Simulation summary

We ran r²SCAN on AlInO3(10-12) (P6_3/mmc) and found that its specific surface energy is 1.5 J/m². We ran r2SCAN+rVV10 on F9Nb7O12 (R3) and found that its highest Drude plasma frequency along any direction is 1.29 eV. We ran HSE on I2Mg (P4_2/mnm) and found that its calculated VBM–CBM gap is 3.2 eV. We ran HSE on HfZr2Se6 (P-31m) and found that its calculated lowest direct bandgap is 1.87 eV. We ran r²SCAN on Cr2B5 (P-3m1) and found that its formation energy from the elements is -0.3 eV atom⁻¹. Experiment gives S3Ta (P21/m) a volume of 18.56 Å³/atom (diffraction). When S3Ta (P-1) is calculated with vdW-DF3-opt2, the cell volume per atom is 19 Å^3/atom. We ran r2SCAN+rVV10 on AsGe5Te4 (I4/mmm) and found that its net magnetization is 0.0 μ_B/atom. We ran r²SCAN on BaSi2 (I41/amd) (spin-orbit: if heavy) and found that its logarithmic average phonon frequency ω_log in r2SCAN, including any spin-orbit correction is 15.7 meV, its r2SCAN London penetration depth λL in the clean limit, including any SOC correction is 84 nm, its ξ_clean (r²SCAN, incl. spin-orbit coupling correction, if any) is 531 nm and its λ⟨ω²⟩ (r2SCAN, with any SOC correction) is 227 meV². We ran r2SCAN with the coupling to phonons on Pd12P2H5 (Pmm2) (spin-orbit: if heavy) and found that its γ (r2SCAN, with SOC correction if any) is 20.85 mJ/(mol K²). We ran HSE on Cr4Cu2MgS8 (R-3m) and found that its calculated lowest direct bandgap is 1.62 eV. We ran r²SCAN on N2V3 (R-3c) and found that its D_calc is 6.18 g cm⁻³, its energy relative to competing phases is 47 meV per atom, its cohesive energy is 5.87 eV atom⁻¹ and its D(EF) is 0.70 per eV per atom. When AlGaSeTe (P6_3mc) is calculated with r2SCAN+rVV10, the D_calc is 4.56 g cm⁻³, the energy relative to competing phases is 42 meV per atom and the cohesive energy is 3.59 eV atom⁻¹. We ran r2SCAN, with independent particles on NbNi2Zn (Fm-3m) (gap: HSE06) and found that its thickness for OD 3 at 193 nm is 60 nm, its Re(ñ) of the film at 193 nm is 1.44 and its k (film, λ = 193 nm) is 1.84. We ran DD-r2SCANH with spin-orbit coupling on InO4Ta (I4_1md) and found that its calculated VBM–CBM gap is 5.2 eV. When GeK2MgO4 (Pca2_1) is calculated with r2SCAN+rVV10, the formation energy from the elements is -2.2 eV atom⁻¹. We ran r²SCAN on Gd2MgO6Si (P2_1/c) and found that its G is 109 GPa and its modulus of elasticity in tension is 273 GPa. When AcNb2O6 (P4/mmm) is calculated with r²SCAN, the cell volume per atom is 14 Å^3/atom. When Li4ZnGa2 (R-3m) is calculated with r2SCAN, Reuss's bound at 300 K, the Reuss bulk modulus KR at 300 K (r2SCAN) is 37.0 GPa. When Cu2Mg (P6_3/mmc) is calculated with r²SCAN, the width of the energy window where the principal components of Re ε differ in sign is 0.00 eV, the CIELAB chroma is 7, the color coordinate L* is 90, the color coordinate a* is 0.00, the b* is 7 and the minimum ħω_p over polarizations is 6.46 eV. We ran r²SCAN on BaO8Ru2 (Fddd) and found that its formation energy from the elements is -1.3 eV atom⁻¹. We ran r²SCAN on Mo2Pt (Cmcm) and found that its D_calc is 13.80 g cm⁻³, its energy relative to competing phases is 142 meV per atom and its D(EF) is 0.75 per eV per atom. When Dy2LiNbO6 (R3) is calculated with HSEsol, the cell volume per atom is 12 Å^3/atom. When Ge2N4Sn (R-3m) (wavelength: 355, thickness: 2000, diameter: 50, bias: 3, gap: HSE06, bands: semilocal) is calculated with AMSET (on r2SCAN's bands), the electron mobility in the photodiode is 871.8 cm²/Vs and the photodiode hole mobility μh is 44.1 cm²/Vs. When LiMgAlF6 (P42nm) is calculated with r²SCAN, the cell volume per atom is 10 Å^3/atom.